Computed values

When Heusler YPd2Sn is calculated with PBEsol with spin–orbit coupling, the free-carrier plasma frequency is 4.3 eV, the ⟨v_F²⟩^(1/2) is 0.53 ×10⁶ m/s, the DOS at E_F summed over both spin channels is 0.48 per eV per atom, the λ_ep is 1.43, the transport electron-phonon coupling constant is 1.68 and the λ_tr-weighted median phonon energy is 3.8 meV. When YPd2Sn (Fm-3m) is measured, the electron–phonon coupling constant is 0.7 (polycrystal, by McMillan's formula, inverted McMillan formula from Tc and the Debye temperature).
We ran r²SCAN on Ti4GaC3 MAX phase and found that its a-axis plasma energy is 3.7 eV and its Drude plasma energy ħω_p in the c direction is 1.6 eV.